| Crystal | Symmetry | System | Functional | Remark | Calculated band-gap energy [eV] | experiment |
|---|---|---|---|---|---|---|
| Cl<sub>4</sub>CsMnTl | P2<sub>1</sub>/m | - | r2SCAN+U+rVV10 | - | 3.84 | - |
| Ba3MgTa2O9 | P-3m1 | - | r2SCANh | - | 4.74 | - |
| C<sub>2</sub>CaN<sub>2</sub>O<sub>2</sub> | Cc | - | r2SCAN+rVV10 | - | 4.18 | - |
| Ag<sub>2</sub>Ga<sub>2</sub>S<sub>3</sub>Se | C2 | - | r2SCAN | - | 1.37 | - |
| β-O<sub>4</sub>SiSr<sub>2</sub> | - | - | an optimally tuned hybrid with spin-orbit coupling | - | 7.82 | - |
| In2AlSb3 | I-4m2 | - | HSE06 | - | 0.85 | - |
| AsNdOZn | P4/nmm | - | DD-r2SCANH | 4f levels left out | 1.78 | optical gap 1.9 eV (roughly, at an unstated temperature, by optical measurement) |
| HfMgN<sub>2</sub> | I4<sub>1</sub>/amd | - | DD-r2SCANH with spin-orbit coupling | - | 1.94 | - |
| BO<sub>3</sub>Y | R-3c | - | HSE06 | - | 7.04 | - |
| zircon (O<sub>4</sub>SiZr) | - | start: r²SCAN | GW (G0W0 from r2SCAN) | - | 7.35 | band gap 6.5 eV (body-centred tetragonal, approximate experimental value) |
| Cu<sub>3</sub>Nd<sub>3</sub>Sb<sub>4</sub> | I-43d | - | DD-r2SCANH | 4f levels left out | 0.45 | - |
| C<sub>3</sub>HfNb<sub>2</sub> | P-3m1 | - | r2SCAN | - | 0.00 | - |
| Ge<sub>2</sub>S<sub>6</sub>Si | C2/c | - | HSE06 | - | 2.88 | - |
| AuInZr | F-43m | - | HSE06 | - | 0.69 | - |
| GeIn<sub>2</sub>Na<sub>2</sub>S<sub>6</sub> | Cc | - | DD-r2SCANH with spin-orbit coupling | - | 4.18 | band gap 3.17 eV (powder, 298 K, UV-vis diffuse reflectance) |
| Ag<sub>3</sub>P<sub>6</sub>Si<sub>3</sub>Sn<sub>2</sub> | I-43m | - | HSE06 | - | 0.51 | - |
| AgCa<sub>2</sub>GaTe<sub>4</sub> | I-42m | - | r2SCAN+rVV10 | - | 1.64 | - |
| AuGaZr | P-6m2 | - | r2SCAN | - | 0.00 | - |
| Sb2AsSe2 | C2/m | - | G0W0 with spin-orbit coupling | - | 0.36 | - |
| RbCdGeAs2 | P-1 | - | HSE06 | - | 1.35 | - |
| Li<sub>4</sub>Fe(As<sub>3</sub>O<sub>9</sub>)<sub>2</sub>·4H<sub>2</sub>O | P-1 | - | r2SCAN+U | - | 1.64 | - |
| AsBiMoO<sub>6</sub> | C2 | - | HSE06 | - | 3.34 | - |
| F<sub>6</sub>PdZr | R-3 | - | r2SCANh | - | 3.95 | - |
| BiLaO<sub>3</sub> | R3c | - | r2SCANh | - | 4.41 | - |